[r²SCAN] InSb-IV (space group Cmcm), +1.2% uniaxial strain along [001]: mean density of states in a window of roughly ±0.4 eV centred on EF = 0.379 states/eV per atom, energy relative to the unstrained structure = 0.477 meV per atom, uniaxial normal stress (compression negative) = 0.369 GPa
[HSE06] TiNiGe (space group P-62m): enthalpy of formation = -0.69 eV atom⁻¹
[r²SCAN] BeZn3S4 (space group I-42m): calculated E_gap = 3.37 eV
[PET-MAD-S 1.6 (machine-learned potential)] BaGa3Zn (space group I-4m2): compression modulus = 49 GPa
[r²SCAN] Cd4HgSTe4 (space group R3m), +1.6% biaxial strain in the (0001) plane, other dimensions held (remark: without LO-TO splitting): maximum zone-center phonon frequency (no LO-TO splitting) = 259 cm⁻¹
[optB88-vdW] L12 CrPt3: atomic volume = 15.0 Å³ per atom; vs experiment: volume 14.52 Å³/atom (diffraction)
[PET-OMat-S (machine-learned potential)] Pt (space group R-3m): softest optical mode frequency at q = 0 (negative if unstable) = 37.31 cm⁻¹
[HSE03] TiAg (space group Pmma), +1.2% biaxial strain in the (010) plane: mean density of states in a window of roughly ±0.2 eV centred on EF = 0.653 states/eV per atom, spin polarization near EF = -5.20 %, maximum local spin moment = 1.278 μ_B, half-trace of the in-plane stress tensor (compression negative) = 2.180 GPa
[HSE06+D3(BJ)] Ga6In2SSe7 (space group P3m1): calculated minimum vertical band gap = 1.561 eV, reciprocal of the direction-averaged inverse hole effective mass = 0.297 m₀, shear modulus (VRH average) = 21.67 GPa, polycrystalline Young's modulus (Hill) = 54.20 GPa, stiffness matrix element C11 = 98.24 GPa, stiffness matrix element C12 = 28.00 GPa
[PBEsol+DMFT] NiCoO2 (space group R-3m): highest long-lived on-site d-electron moment in the paramagnetic (PM) phase = 0.519 μ_B, largest instantaneous d-shell magnetic moment = 1.088 μ_B, quasi-particle mass in units of the bare band mass = 2.833
[r²SCAN] GaRe3 (space group Fm-3m): mean density of states in a window of roughly ±0.2 eV centred on EF = 0.837 states/eV per atom
[PBEsol] Ca3S2Se (space group P-3m1): static relative permittivity = 11.8
[r²SCAN] AgAuLi6O2 (space group P-6m2): softest optical mode frequency at q = 0 (negative if unstable) = -57.14 cm⁻¹
[PET-MAD-S 1.6+D3(BJ) (machine-learned potential)] BiBr6Li2Na (space group R-3), +1.5% biaxial strain in the (0001) plane: energy relative to the unstrained structure = 1.599 meV per atom, half-trace of the in-plane stress tensor (compression negative) = 0.596 GPa
[HSE06+D3(BJ)] TaWSe3Te (space group P3m1), +4.5% shear strain between [0001] and [1-100]: calculated E_gap = 0.00 eV
[rVV10] YHBrI (space group P63mc), +2% uniaxial strain along [0001], other dimensions held (remark: without LO-TO splitting): maximum zone-center phonon frequency (no LO-TO splitting) = 979 cm⁻¹
[WC] Nb2Sb3Ta (space group I4_1md): calculated E_gap = 0.00 eV
[r²SCAN] S2Se2SiSn (space group C2) (remark: without LO-TO splitting): maximum zone-center phonon frequency (no LO-TO splitting) = 524 cm⁻¹
[PBEsol] ScAgS2 (space group C2): transverse elastic wave velocity in the polycrystal = 2.267 km s⁻¹, Debye temperature (elastic) = 284.9 K
[PET-MAD-S 1.6 (machine-learned potential)] As4Be5Ca (space group P-3m1): enthalpy of formation = -0.34 eV atom⁻¹
[r²SCAN] Mg2Pb5Se2Te5 (space group R3m): density = 5.606 g/cc, average distance from each atom to its closest neighbor = 2.895 angstrom, lattice constant a = 4.457 angstrom, cell parameter along the c axis = 97.13 angstrom, average Pb-site bond length (4 nearest neighbors) = 3.136 angstrom
[PET-MAD-S 1.6 (machine-learned potential)] rutile SnO2 (space group P42/mnm), -0.75% biaxial strain in the (100) plane: softest optical mode frequency at q = 0 (negative if unstable) = 100.2 cm⁻¹
[HSE06] CoRh3Fe2Ga2 (space group Fmmm): enthalpy of formation = -0.68 eV atom⁻¹
[r²SCAN+D3(BJ)] ClFI2O4Tl4 (space group Fmm2): mean density of states in a window of roughly ±0.4 eV centred on EF = 0.111 states/eV per atom, Γ-point frequency of the computational cell's topmost phonon branch = 555.3 cm⁻¹, excess enthalpy over a mechanical mixture of Pmm2 Tl2O2ClI and Pmm2 Tl2O2FI = 7.471 meV per atom
[PET-OMAD-S (machine-learned potential)] α-GeTe (space group R3m): atomic volume = 26.1 Å³ per atom; vs experiment: GeTe (Fm-3m): volume 27.27 Å³/atom (diffraction)
[SevenNet-l3i5 (machine-learned potential)] H6PdPt (space group R-3), +1.6% biaxial strain in the (10-10) plane, other dimensions held: softest optical mode frequency at q = 0 (negative if unstable) = -381.6 cm⁻¹
[PBEsol] CuPdZn2 (space group Fm-3m), on the lattice of PdCuAl2: mean density of states in a window of roughly ±0.2 eV centred on EF = 0.311 states/eV per atom, mean Fermi velocity ⟨vF⟩ = 11.13 10⁵ m/s, directionally averaged bare plasma frequency = 8.831 eV, product of resistivity and electron mean free path, averaged over directions = 7.216 10⁻¹⁶ Ω m²
[PET-MAD-S 1.6 (machine-learned potential)] As2Hg3In3PSe3 (space group Cm), +1.5% biaxial strain in the (010) plane: softest optical mode frequency at q = 0 (negative if unstable) = 28.47 cm⁻¹
[rVV10] BiI2O2Y (space group P4mm), +1% biaxial strain in the (001) plane (remark: without LO-TO splitting): maximum zone-center phonon frequency (no LO-TO splitting) = 438 cm⁻¹
[r²SCAN+SOC] Ag3Al (space group Cmmm), on the lattice of Zn3Al (remark: doubtful): mean Fermi velocity ⟨vF⟩ = 10.55 10⁵ m/s
[GFN1-xTB (tight binding)] AgCu2I4 (space group P-42m), +2.4% biaxial strain in the (001) plane, other dimensions held: softest optical mode frequency at q = 0 (negative if unstable) = 44.74 cm⁻¹
[PBEsol] Hf2OSe (space group R3m) (remark: without LO-TO splitting): maximum zone-center phonon frequency (no LO-TO splitting) = 355 cm⁻¹